Computed values

UAsTe (I4/mmm, No. 139) was studied in N12-SX, where its maximum local spin moment equals 1.984 μB. Measurements on it find an ordered moment of 1.59 μB (for U, 4.2 K, neutron powder diffraction).